cubic LiEuAlF6 (F-43m, no. 216)
functional: r2SCAN+rVV10
volume per atom: 11.9 Å³ per atom

LiYPb (F-43m)
functional: r²SCAN
volume per atom: 24.3 Å³ per atom

cubic Rb2NiVF6 (Fm-3m, no. 225)
functional: r²SCAN
volume per atom: 14.0 Å³ per atom

tetragonal ZnGaBS4 (I-4, no. 82)
functional: r2SCANh
volume per atom: 18.7 Å³ per atom

Co2NbGa (Fm-3m)
functional: r²SCAN
volume per atom: 13.0 Å³ per atom
observed: volume 13.17 Å³/atom (diffraction)

triclinic PdPtBr4 (P-1, no. 2)
functional: r2SCAN+rVV10
volume per atom: 26.9 Å³ per atom

orthorhombic CrRu2Ir5 (Cmmm, no. 65)
functional: GGA-PBE
volume per atom: 14.0 Å³ per atom

monoclinic CsMnCu3As2 (P21/m, no. 11)
functional: r2SCAN+rVV10
volume per atom: 19.8 Å³ per atom

Ba2NiGe3 (P-62m)
functional: r²SCAN
volume per atom: 26.1 Å³ per atom

tetragonal Pd6CuZn2Tl (P4/nmm, no. 129)
functional: r²SCAN
volume per atom: 14.8 Å³ per atom

tetragonal BaMoO3 (P4/mmm, no. 123)
functional: r2SCAN+U
volume per atom: 13.6 Å³ per atom

orthorhombic CsBi (P212121, no. 19)
functional: GGA-PBE
volume per atom: 53.7 Å³ per atom